DFT results

Formula; Symmetry; System; experiment; Theory; Remark; Result
AgH4C2N3Se2; P21/c; -; -; rVV10; -; mh* (harmonic average over directions) 1.084 m₀
tungsten(IV) selenide; P-6m2; -; WSe2 (single layer, P63/mmc): hole mass = 0.54 m_e (monolayer, film, ARPES); r2SCAN+D3(BJ); -; mh* (harmonic average over directions) 1.057 m₀
lanthanum zirconium oxide pyrochlore; -; ε_biax = +1.2% in the (111) plane; -; DFT-PBEsol; doubtful; mh* (harmonic average over directions) 0.802 m₀
elemental nitrogen; C2/m; -; -; rev-vdW-DF2; doubtful; mh* (harmonic average over directions) 6.124 m₀
Na1 O4 Sb1 Tl2; I-4; -; -; DFT-r2SCAN; doubtful: it relaxed to a cell whose proportions differ from the given one's by over 8%; mh* (harmonic average over directions) 2.322 m₀
cubic double perovskite barium zinc tungstate; -; at the lattice parameters of Sr2ZnWO6; -; r2SCAN+rVV10; doubtful; mh* (harmonic average over directions) 0.746 m₀
Ba1 Mn1 O4 Sr1; I4mm; -; -; DFT-r2SCAN; doubtful; mh* (harmonic average over directions) 1.583 m₀
Br2 I2 Sn1; C2/c; -; -; rev-vdW-DF2; doubtful; mh* (harmonic average over directions) 2.011 m₀
cubic caesium manganese chloride; -; -; -; DFT-PBEsol; -; "mh* (harmonic average over directions) 1.049 m₀; max. atomic spin moment ms 4.199 μB"
C8H12S4; P-1; at 1 GPa; -; r2SCAN+rVV10; -; mh* (harmonic average over directions) 1.988 m₀
AlGaS2; Cm; on the lattice of AlGaSe2; -; TASK; -; mh* (harmonic average over directions) 1.210 m₀
Cd1 Se2 Te4 Zn5; P3m1; at the lattice parameters of MgZn5Se2Te4; -; DFT-PBEsol; doubtful: the gap is so narrow that the bands may be inverted; mh* (harmonic average over directions) 0.228 m₀
Li2CdTe2; P21/m; -; -; r2SCAN+rVV10; doubtful; mh* (harmonic average over directions) 0.478 m₀
C4 Se6; P21/c; -; -; rVV10; -; mh* (harmonic average over directions) 1.209 m₀
N3 Sc1 W1; R3c; -; -; DFT-PBEsol; doubtful; mh* (harmonic average over directions) 0.746 m₀
Bi2 O6 Pb1; P-31m; -; -; DFT-r2SCAN; -; mh* (harmonic average over directions) 0.614 m₀
titanium(IV) oxide; P63/mmc; -; TiO2 (anatase, I41/amd): hole mass = 0.8 m_e; TASK; doubtful; mh* (harmonic average over directions) 1.564 m₀
Ga1 O3 Si1; P-31m; sheared by +0.75% between the [1-100] and [0001] axes; -; BLYP; -; "mh* (harmonic average over directions) 0.534 m₀; strain energy per atom 0.085 meV per atom; σ_shear 0.291 GPa"
Bi2 Li2 O4 Se2 Zr1; I4/mmm; -; -; LDA+U; -; mh* (harmonic average over directions) 0.651 m₀
rock-salt aluminium nitride; -; -; -; DFT-r2SCAN; -; mh* (harmonic average over directions) 0.583 m₀
Ba4 I5 Sb1; Immm; at the lattice parameters of Ba4AsI5; -; DFT-r2SCAN; -; mh* (harmonic average over directions) 0.668 m₀
Ba2 F2 Hg1 Se2; P-4m2; -; -; WC; -; "mh* (harmonic average over directions) 0.635 m₀; isotropic shear modulus μ (Hill approximation) 23.76 GPa; VRH Young's modulus 61.43 GPa; c11 91.98 GPa; c12 26.72 GPa"
CdBH5; C2/c; -1.5% biaxial strain in the (001) plane, other dimensions held; -; GLLB-SC; -; mh* (harmonic average over directions) 1.134 m₀
O4 Pt1 Si2; P21/c; -; -; rev-vdW-DF2; -; mh* (harmonic average over directions) 0.633 m₀